Cu5Ag intermetallic [P-6m2]; vdW-DF-cx; average volume per atom 12.5 Å³/atom
TiW3 intermetallic [P4/mmm]; r2SCAN+rVV10; average volume per atom 15.8 Å³/atom
scandium titanium phosphide (ScTiP2) [R-3m], at a pressure of 10 GPa; DFT (PBEsol); average volume per atom 15.3 Å³/atom
CSi3 [P-3m1]; DFT (PBEsol); average volume per atom 14.5 Å³/atom
Mg2Er intermetallic [I41/amd]; DFT (PBEsol); average volume per atom 26.0 Å³/atom [lab value: Mg2Er (P63/mmc): volume 25.20 Å³/atom (diffraction)]
monoclinic Ga2S3 [Cc], at 8 GPa; DFT (PBEsol); average volume per atom 18.4 Å³/atom [lab value: Ga2S3 (Cc) at ambient pressure: volume 21.34 Å³/atom (294 K, diffraction)]
SnSiO4 [I-4]; r2SCAN meta-GGA; average volume per atom 17.9 Å³/atom
BaSr2CaO4 [Cmmm], -1.6% biaxial strain in the (001) plane; rigid-ion Morse (force field); average volume per atom 16.6 Å³/atom